Simulation summary

Within r²SCAN+U, InAl2TiO6 [Pna21] is found to have a V/N of 11 Å3/atom.
Within r²SCAN+rVV10, Mg2Ti2Se5 [C2/m] is found to have a V/N of 21 Å3/atom.
Within r²SCAN, Pt4Ge5 [P2_1/m] is found to have a V/N of 17 Å3/atom.
Within r²SCAN, MnFe4C3 [Cmcm] is found to have a V/N of 9 Å3/atom.
Within r²SCAN+rVV10, Zr2SnO6 [P321] is found to have a V/N of 12 Å3/atom.
Within r²SCAN+U+rVV10, Co2SnO5 [P2_1/c] (non-spin-polarized) is found to have a V/N of 10 Å3/atom.
Within r²SCAN+rVV10, HgNiSe2 [I4/mcm] is found to have a V/N of 22 Å3/atom.
Mg5SiP2 [R-3m] was studied in r²SCAN, where its V/N equals 20 Å3/atom.
orthorhombic LiCuVO4 was studied in r²SCAN+U, where its V/N equals 10 Å3/atom. Experimentally, it has a volume of 10.26 Å³/atom (diffraction).
SrCrO3 [C2221] was studied in r²SCAN+U, where its V/N equals 12 Å3/atom.
Within r²SCANh, RhSbO4 [I4_1md] is found to have a V/N of 11 Å3/atom.
Within r²SCAN, Ca7Ni13 [Cmcm] is found to have a V/N of 16 Å3/atom.
AgAlTi2O6 [C2/m] was studied in r²SCAN, where its V/N equals 12 Å3/atom.
Ir2Au3 [I4/mmm] was studied in r²SCAN, where its V/N equals 16 Å3/atom.
Cr2Pt4Si [I4/mmm] was studied in r²SCAN, where its V/N equals 15 Å3/atom.
CaLaNiN2 [I4mm] was studied in GGA-PBEsol, where its V/N equals 16 Å3/atom.